Simulation summary

We ran SG4 on Cu$_{2}$LaMg in P6$_{3}$/mmc and found that its mean density of states in a window of roughly ±0.2 eV centred on E$_{F}$ is 0.825 states/eV per atom.
We ran DFT-r2SCAN on GeORu$_{2}$ in R3m and found that its lowest optical phonon frequency at Γ (imaginary shown as negative) is 37.04 cm-1.
We ran PET-MAD-S 1.6 (machine-learned potential) on ordered Mg$_{0.875}$Zn$_{0.125}$O in Pmmm and found that its average lattice thermal conductivity at 300 K is 19.45 W/m·K and its directionally averaged lattice thermal conductivity at 300 K without isotope scattering is 20.50 W/m·K.
We ran vdW-DF-cx on CsIrS2 in R-3m and found that its formation energy per atom is -0.90 eV per atom.
We ran DFT-r2SCAN on Li3SbS4 in P-43m and found that its crystal density is 2.596 g/cm3, its mean NN distance is 2.384 Å, its a-axis lattice constant is 5.575 Å and its Li-site bond length averaged over the 4 nearest neighbours is 2.434 Å.
We ran mBEEF on CsH$_{2}$I in Pmmn and found that its formation energy per atom is -0.94 eV per atom.
We ran HISS on defect chalcopyrite cadmium thiogallate and found that its calculated minimum direct band gap is 3.882 eV. Measurements on it find a smallest direct gap of 3.44 eV (optical absorption).
When BaCF$_{2}$O$_{3}$Zn in P6$_{3}$/m is calculated with r2SCAN+D4, the lowest optical phonon frequency at Γ (imaginary shown as negative) is 71.19 cm-1, the mean clamped-ion dielectric constant is 2.798, the direction-averaged n(0) is 1.673 and the Δn (n$_{e}$ − n$_{o}$) is -0.105.
We ran rVV10 on Bi$_{2}$Se$_{2}$Te in C2/m and found that its mean atomic volume is 31.9 A^3/atom. In the lab, Bi2Se2Te (R-3m) shows a volume of 29.43 Å³/atom (diffraction).
When LuO$_{3}$Y in P2/m is calculated with SevenNet-l3i5 (machine-learned potential), the Voigt–Reuss–Hill shear modulus is 39.96 GPa, the Hill-averaged Young's modulus is 109.8 GPa, the max. Γ phonon freq. (computed cell) is 588.1 cm-1, the polycrystalline Poisson's ratio ν (Hill average) is 0.374, the isotropic aggregate V$_{P}$ is 5.058 km s⁻¹ and the transverse acoustic velocity v$_{T}$ in polycrystalline form is 2.268 km s⁻¹.
We ran HSE12 on Cu$_{2}$LiS$_{4}$Sb in I$\bar{4}$2m and found that its mean atomic volume is 20.4 A^3/atom.
When Cs$_{2}$PbSe$_{4}$Zn$_{2}$ in C2/m (with the lattice vectors of Cs$_{2}$PbZn$_{2}$S$_{4}$) is calculated with DFT-PBEsol, the mean NN distance is 2.699 Å and the average distance from the Se site to its first coordination shell is 2.468 Å.
We ran r2SCAN+rVV10 on Zn2La2CuAgP4 in Cm and found that its harmonic average of the effective mass of holes over crystal directions is 0.300 m0.
We ran PET-OMat-S (machine-learned potential) on HfNZnZr in C2/m and found that its mean atomic volume is 15.9 A^3/atom.
We ran AM05 on Co4GaAl3 in Pmmm and found that its mean density of states in a window of roughly ±0.4 eV centred on E$_{F}$ is 0.535 states/eV per atom.
We ran PET-OMat-S (machine-learned potential) on AlCo$_{7}$ in Fm$\bar{3}$m (uniaxial strain ε = +1.5% along [001]) and found that its mean atomic volume is 11.1 A^3/atom.
When ZrTaAu in P4/nmm is calculated with DFT-HSE06, the mean density of states in a window of roughly ±0.4 eV centred on E$_{F}$ is 0.639 states/eV per atom.
We ran DFT (LDA) on tellurium in P4$_{1}$ (remark: without LO-TO splitting) and found that its highest optical phonon frequency at Γ is 151 cm-1. Experimentally, Te (P3221) has a highest zone-centre phonon of 141 cm⁻¹ (Raman at room temperature).
When sodium gallate in I$\bar{4}$2d is calculated with optB88-vdW, the calculated minimum direct band gap is 2.753 eV.
When cubic distrontium silicide ((001) in-plane biaxial strain of +1.6%) is calculated with vdW-DF-cx, the energy relative to the unstrained structure is 4.185 meV per atom and the average in-plane normal stress (+ tensile, − compressive) is 1.151 GPa.
When LuAu2In2 in I4/mmm (on the lattice of LaAu2In2) is calculated with HSE12, the calculated energy gap is 0.00 eV.
We ran r2SCAN0 on GaB2NAs2 in P3m1 and found that its calculated energy gap is 1.62 eV.
We ran DFT-HSE06 on nickel oxide in R$\bar{3}$m (uniaxial strain ε = -2% along [1$\bar{1}$00]) and found that its magnetic moment is 0.00 μB per atom.
We ran DFT-PBEsol on CsNaMg2As2 in P4mm and found that its harmonic average of the effective mass of holes over crystal directions is 0.560 m0, its Voigt–Reuss–Hill shear modulus is 11.37 GPa, its Hill-averaged Young's modulus is 29.00 GPa, its elastic modulus C$_{11}$ is 63.56 GPa and its elastic modulus C$_{12}$ is 3.97 GPa.